Calculated properties

Ba3Lu4O9 (R3), -2.4% biaxial strain in the (10-10) plane by DFT-PBEsol → volume 15.4 Å³/atom; vs measured: unstrained Ba3Lu4O9 (R3): volume 16.24 Å³/atom (diffraction)
AgScS2 (P3m1) by DFT (LDA) → static dielectric constant 18.4
RhCu2In (P4/mmm) by DFT (LDA) → volume 13.6 Å³/atom
Sr2CuO2F (R-3m) by DFT-r2SCAN → computed band gap 2.51 eV
Rb3TlCl4 (I4/mmm) by rev-vdW-DF2 → volume 35.3 Å³/atom
Sn2GeSi (R3m) by DFT-PBEsol → elastic Debye temperature 267.7 K
YRuSi (P4/nmm) by OFR2 → density of states within about 0.2 eV of the Fermi level 0.633 states/eV per atom
B4Sb3As (P-43m) by PET-MAD-S 1.6 (machine-learned potential) → mean lattice thermal conductivity at 300 K 161.1 W/(m K), mean lattice thermal conductivity at 300 K with a single isotope of each element 221.2 W/(m K)
TlBiS2 (thallium bismuth disulfide) (R3m) by DFT-PBEsol → volume 26.4 Å³/atom; vs measured: TlBiS2 (R-3m): volume 26.59 Å³/atom (295 K, diffraction)
C2CdN2S2 (P21/c) by MACE-MPA-0+D3(BJ) (machine-learned potential) → lowest optical phonon at the zone centre (negative if imaginary) 28.05 cm⁻¹
CaAl2TiO6 (R3) by MACE-MPA-0 (machine-learned potential) → elastic constant C44 72.90 GPa, Poisson's ratio (Hill average) 0.287, longitudinal speed of sound in a polycrystal 8.604 km/s, transverse speed of sound in a polycrystal 4.706 km/s, elastic Debye temperature 721.3 K
RaAuSeF (P4/nmm), -1.5% biaxial strain in the (110) plane by DFT-HSE06 → volume 23.3 Å³/atom
LuNi4Sn (F-43m) by DFT-HSE06 → computed band gap 0.00 eV
Hf2Zr3VN6 (P-62m) by DFT-r2SCAN → net magnetic moment 0.07 μB/atom
NbRuIrMo (Pmmm) by vdW-DF-C09 → volume 15.0 Å³/atom
V4WRu (P4/mmm) by DFT-HSE06 → density of states within about 0.4 eV of the Fermi level 0.532 states/eV per atom, highest zone-centre vibration of the computed cell 364.0 cm⁻¹
CuPt4 (I4/m) by BLYP (remark: doubtful: it includes the strain energy of another functional's geometry) → formation energy -0.01 eV/atom
Pt2Al (Fm-3m) by HSE12s → density of states within about 0.2 eV of the Fermi level 0.249 states/eV per atom, mean Fermi velocity 11.86 10⁵ m/s
fluorite CdF2 (Fm-3m), -1.5% uniaxial strain along [111] by PBEsol+D3 → volume 12.9 Å³/atom; vs measured: unstrained CdF2 (Fm-3m): volume 13.03 Å³/atom (diffraction)
CeFeGe3 (I4mm), at 2.5 GPa by DFT-PBEsol → lowest optical phonon at the zone centre (negative if imaginary) 110.2 cm⁻¹
Ge2Sc2Se5 (R3m) by r2SCAN+rVV10 → density of states within about 0.2 eV of the Fermi level 0.179 states/eV per atom, shear modulus (Hill average) 20.30 GPa, Young's modulus (Hill average) 50.33 GPa, elastic constant C11 94.32 GPa, elastic constant C12 26.99 GPa, elastic constant C13 14.95 GPa
K2ThPbSeS3 (Pm) by rev-vdW-DF2 → computed band gap 1.80 eV
InGa3N2As2 (P3m1) by DFT (LDA) → volume 17.3 Å³/atom
GaAlTeS (P3m1), -2.4% biaxial strain in the (0001) plane by PBEsol on HSE06 bands + spin-orbit coupling → electron mobility at 300 K (mean over directions) 57.89 cm²/(V s), electron mobility at 300 K (in the strained plane, on average) 51.50 cm²/(V s), electron mobility at 300 K (normal to the strained plane) 70.67 cm²/(V s)
InAlP2 (P3m1), -2.25% uniaxial strain along [0001] by DFT-r2SCAN → lattice constant a 4.027 Å, lattice constant c 6.460 Å, density 3.729 g/cm³, mean distance to the nearest neighbour 2.400 Å, shortest distance from P to its first shell of neighbours 2.341 Å, longest distance from P to its first shell of neighbours 2.531 Å
Na2InSbIBr5 (P1) by DFT-PBEsol → longitudinal speed of sound in a polycrystal 2.388 km/s, transverse speed of sound in a polycrystal 1.113 km/s, elastic Debye temperature 115.4 K
Zn2SnSe4 (I-4) by DFT-PBEsol → volume 24.7 Å³/atom
SrZnP (C2/m) by DFT-PBEsol → shear modulus (Hill average) 27.96 GPa, Young's modulus (Hill average) 71.97 GPa, Poisson's ratio (Hill average) 0.287, longitudinal speed of sound in a polycrystal 4.582 km/s, transverse speed of sound in a polycrystal 2.506 km/s
Hf2Si (dihafnium silicide) (I4/mcm), +2% uniaxial strain along [110] by AM05 → volume 18.3 Å³/atom
Li5AgCu4 (Cmmm), -1.5% uniaxial strain along [100] by DFT-r2SCAN → lattice constant a 3.682 Å, lattice constant b 19.75 Å, lattice constant c 3.749 Å, density 4.833 g/cm³, mean distance to the nearest neighbour 2.564 Å, shortest distance from Cu to its first shell of neighbours 2.471 Å
RuO4 (ruthenium tetraoxide) (I-42m), at 1.5 GPa by PET-MAD-S 1.6+D3(BJ) (machine-learned potential) → volume 14.2 Å³/atom
PtNi2Pb (I-4m2), on the lattice of PtNi2Ga by DFT-r2SCAN → net magnetic moment 0.00 μB/atom